First-principles data

Compound; Space group; Case; Method; Remark; Result; experimental value
wurtzite InP; P63mc; -; GFN1-xTB (tight binding); without LO-TO splitting; highest phonon wavenumber at q = 0 (without LO–TO splitting) 336 cm-1; InP (zinc blende (B3), F-43m): highest zone-centre phonon 306.9 cm⁻¹ (confocal micro-Raman)
Ga9Ni2Nd3; Immm; -; PBE; -; "lattice constant a 4.259 Å; b lattice parameter 9.970 Å; length of lattice vector c 12.38 Å"; -
half-Heusler FeTaSb; F-43m; +3% axial strain in the [110] direction; PBE; -; "E_strained − E_unstrained 10.10 meV per atom; uniaxial tensile stress (negative in compression) 6.192 GPa"; -
Al2InScO6; R3; -4.5% axial strain in the [0001] direction; PBE; -; "harmonic mean of the directional hole effective masses 0.891 m0; E_strained − E_unstrained 14.55 meV per atom; uniaxial tensile stress (negative in compression) -9.617 GPa"; -
MoVCsO6; Imma; -; r2SCAN; -; largest single-site spin moment (m_max) 0.000 μ_B; -
Y8O8STe3; P4/mmm; at 8 GPa; PBEsol; -; volume 16.7 Å³/atom; -
ordered Ta0.5Nb0.5P; P4/mmm; -; LDA; doubtful; "N(E) within ~0.2 eV of EF 0.752 states/eV per atom; average vF 6.062 10⁵ m/s"; -
calcite-type vanadium borate; -; spins antiparallel between neighbouring (0001) planes; r2SCAN; -; magnetic moment 0.00 μ_B/atom; VBO3 (R-3c): net moment 0.362 μB/atom (from static magnetisation)